Calculated properties

Calculations on Al substituting for Sb in tetradymite-type Sb2SeTe2 (R-3m) (25% Al) with rVV10 yield a calculated largest energy gap near the Fermi level of 0.387 eV and a calculated ε(lowest unoccupied) − ε(highest occupied) of 0.387 eV. Experimentally, undoped Sb2SeTe2 (R-3m) has a band gap of 0.34 eV (296 K, optical transmission).
Calculations on the rubidium calcium chloride(101) surface (P4/mbm) (8.7 Å thick film) with mTASK (remark: doubtful) yield a calculated direct gap E$_g$,dir of 7.678 eV.
Calculations on the (110) face of carbon nitride imide (HC$_2$N$_3$) (3.9 Å thick film) with HSE12s yield an ionization potential of 7.35 eV.
Calculations on Li substituting for Ag in Y2AgSn (P4/mmm) (1 in 8) with r2SCAN+rVV10 yield a mean density of states in a window of roughly ±0.4 eV centred on E$_F$ of 0.702 states/eV per atom.
With DD-r2SCANH, we obtain for the point defect Be$_{\mathrm{B}}$ in Ag1 B1 Ge1 O4 (I-4) (site fraction 1/4) a calculated ε(lowest unoccupied) − ε(highest occupied) of 0.000 eV, a total spin magnetic moment of the cell of 1 μB and a largest local magnetic moment (spin contribution) of 0.140 μB.
With DFT-PBEsol, we obtain for the (11-20) surface of AuSnBi (P3m1) (10.5 Å film) a mean density of states in a window of roughly ±0.2 eV centred on E$_F$ of 0.442 states/eV per atom.
Calculations on the Hf5 Mn1 Rh4(101) surface (P4/mmm) (9.4 Å thick film) with DFT (LDA) (remark: doubtful: it includes the strain energy of another functional's geometry) yield a surface formation energy of 2.89 J m⁻².
Calculations on the point defect Nb$_{\mathrm{Rh}}^{0}$ in Co2 Nb2 Rh1 (P4/mbm) (calculated in a cell of 30 atoms) with TM yield a mean density of states in a window of roughly ±0.4 eV centred on E$_F$ of 0.769 states/eV per atom.
With DFT (LDA), we obtain for the point defect Mg$_{\mathrm{Sn}}$ in Ca3 Co1 In3 Sn2 (P-62m) (site fraction 1/6) (remark: doubtful: it includes the strain energy of another functional's geometry) a substitution energy of 0.97 eV.
Calculations on the (001) surface of Ni3In4 (C2/m) (14.7 Å film) with DFT-r2SCAN yield a surface formation energy of 1.03 J m⁻².
With DFT (LDA), we obtain for TiTeSe2 (Pm) a mean density of states in a window of roughly ±0.4 eV centred on E$_F$ of 0.283 states/eV per atom.
With r2SCAN+D3(BJ), we obtain for Nb1 Te4 Zr1 (C2/m) an average interlayer spacing of 6.771 Å.